Calculated properties

Calculations on GaAl2BP4 (P3m1) with optB88-vdW yield a calculated band gap of 0.85 eV. With DFT (PBEsol), we obtain for W2VC2Si (Cm) a calculated band gap of 0.00 eV. Calculations on Cs3RbAu2As2 (Pm) with revM11 yield a calculated band gap of 5.38 eV. With DD-r²SCANH, we obtain for SrNbNO2 (P4mm) (same cell size and shape as BaNbNO2) a calculated band gap of 3.26 eV. Measurements on unstrained SrNbNO2 (alloy, I4/mcm) find a band gap of 1.9 eV (optical absorption edge). With optB88-vdW, we obtain for K2GaF5 (P4/mmm) a calculated band gap of 5.43 eV. Calculations on BaAg2SiS2Te2 (C2) (biaxial ε∥ = +1.6%, (001) plane) with r²SCAN-L yield a calculated band gap of 1.18 eV. With GW (G0W0@PBE), we obtain for SrGe2Te3 (P-3m1) a calculated band gap of 1.47 eV. With HSE06 hybrid DFT, we obtain for spinel germanium nitride a calculated band gap of 3.45 eV. With HSE06 hybrid DFT, we obtain for K2NiF4-type strontium orthotitanate (biaxial ε∥ = +0.5%, (110) plane) a calculated band gap of 3.54 eV. When unstrained Sr2TiO4 (I4/mmm) is measured, the band gap is 3.52 eV (powder, 295 K, diffuse reflectance). With DFT (PBEsol), we obtain for Sc3InN4 (Pm-3m) (at 3 GPa) a calculated band gap of 0.29 eV. With HSE06 hybrid DFT, we obtain for YAlO2S (P4mm) a calculated band gap of 4.68 eV. With HSE06 hybrid DFT, we obtain for Al2SiO5 (Cmcm) a calculated band gap of 7.66 eV. Experiment gives Al2SiO5 (Pnma) a band gap of 9.1 eV (single crystal, XPS valence edge plus core-level electron energy loss onset).